* LaScO3 [R3c]: HSE06 volume 13.4 Å³ per atom; vs experiment: LaScO3 (Pnma): volume = 13.31 Å³/atom (diffraction)
* tin(IV) oxide (SnO2) [Pnma], (001) face, 5.6 Å thick film: PBEsol ionization energy 7.90 eV; vs experiment: SnO2 (P42/mnm): ionisation energy = 7.9 eV
* ordered Ga0.7Al0.3 [C2/m], (100) face, 7.4 Å thick film: HSE12s computed band gap 0.00 eV
* CsSrBiBr6 [P312], neutral bismuth on the bromine site, supercell of 27 atoms: HSE06 mean outward shift of the defect site's first shell of neighbours 0.157 Å, largest shift of a host atom 0.657 Å
* Ag4CdGe2S7 [Cc], boron on the germanium site (site 2 of 2), 1/4 substitution: r2SCAN substitution energy 0.84 eV
* Nb5Ge [Cmmm], (010) face, 20.3 Å thick film: HSE06 work function 4.97 eV
* infinite-layer barium cuprate: PBEsol bulk modulus 113 GPa; vs experiment: BaCuO2 (Im-3m): bulk modulus = 114 GPa
* NbW [Fd-3m], (111) face, 18.5 Å thick film: PBEsol surface energy 3.22 J/m²
* HfZr5N6 [P-6m2], molybdenum on the zirconium site (site 1 of 3), 1/20 substitution: r2SCAN lattice constant a 3.164 Å, lattice constant c 16.45 Å, mean distance from the doped site to its 6 nearest neighbours 2.253 Å, change in volume per atom -0.826 %
* La3GaSi [P2_1/m], (010) face, 4.9 Å thick film: PBEsol computed band gap 0.00 eV
* VMnIr2 [P4/mmm], Rh substituting for Ir, 1 in 16: optB88-vdW (remark: doubtful: it includes the strain energy of another functional's geometry) substitution energy 0.24 eV
* Pd2NiAu [P4/mmm], (110) face, 3.9 Å thick film: PBEsol+SOC work function 5.29 eV
* Mn6CN2 [P-31m], neutral Mn vacancy, 27-atom cell, from the pure elements: WC (remark: doubtful: it includes the strain energy of another functional's geometry) formation energy 2.12 eV
* HfZrAuAg [P4mm]: r²SCAN+SOC formation energy -0.38 eV per atom
* ScHf2Zn9 [C2/m], (100) face, 8.4 Å thick film: r2SCAN computed band gap 0.00 eV
* CdZnSi2As4 [I-4]: sX-LDA hole mass (harmonic mean over directions) 0.227 m_e
* discandium carbide (Sc2C) [R-3m], (11-20) face, 13.2 Å thick film: BEEF-vdW work function 3.04 eV
* Mn4Co3Ni [Fmm2]: HSE06 density of states within about 0.4 eV of the Fermi level 0.524 states/eV per atom
* Sc2MoMn [P4mm]: PBEsol (remark: without LO-TO splitting) highest zone-center phonon 264 cm⁻¹
* Ti3AuN [Cmcm], carbon on the nitrogen site, 1/6 substitution: r2SCAN lattice constant a 3.090 Å, lattice constant b 10.96 Å, lattice constant c 8.372 Å, mean distance from the doped site to its 6 nearest neighbours 2.109 Å, change in volume per atom 0.483 %
* Ga3Al4N7 [C2/m], Hg substituting for Al (site 2 of 2), 1 in 16: PBEsol substitution energy 7.97 eV
* BaNiRuGe2 [I-4m2], (100) face, 6.1 Å thick film: r²SCAN+rVV10 surface energy 1.44 J/m²
* ordered Na0.8Li0.2I [Immm], (100) face, 6.7 Å thick film: HSE06 computed smallest direct gap 3.927 eV
* KSnH [P2_1/m], (010) face, 11.4 Å thick film: HLE16 electron affinity 2.87 eV